compound, symmetry, system, measured, theory, result
hexagonal NbTaP2, P-6m2, at 16 gigapascals, -, r2SCAN meta-GGA, lowest Γ-point phonon frequency excluding acoustic modes (imaginary reported as negative) 203.9 cm-1
Ag3Al5, Amm2, -, -, DFT-LDA, electronic density of states near the Fermi level (within about 0.2 eV) 0.342 states/eV per atom
orthorhombic lead(II) titanate, Amm2, cell parameters taken from BaTiO3, "unstrained PbTiO3 (P4mm): electronic permittivity 7 (300 K), refractive index 2.6977 (at 589 nm)", DFT (PBEsol), direction-averaged optical dielectric constant 7.333; mean long-wavelength refractive index 2.708; lowest Γ-point phonon frequency excluding acoustic modes (imaginary reported as negative) -35.05 cm-1
NiPS3, C2/m, -0.5% biaxial strain in the (001) plane, "NiPS3 (C2/m): optical gap 1.8 eV (roughly, the onset of absorption above weak d–d peaks, between 10 and 400 K, by spectroscopic ellipsometry, on a single crystal); unstrained NiPS3 (C2/m): ordered moment 1.05 μB (for Ni, by neutron diffraction)", HSE06 hybrid DFT, theoretical min. direct gap 2.957 eV; maximum spin magnetic moment on a single atom 1.458 μB
Li2Eu2Fe15, R-3m, -, -, PBE+U, total magnetic moment per atom 1.01 Bohr magnetons per atom
hexagonal germanium(IV) oxide, -, -, volume 13.53 Å³/atom (diffraction), DFT (PBE), average volume per atom 14.3 Å³ per atom
trigonal Si4C3Ge, P3m1, -, -, DFT-LDA, average volume per atom 12.6 Å³ per atom
trigonal Co5Fe, P-3m1, -, -, DFT (PBE), E_f 0.03 eV/atom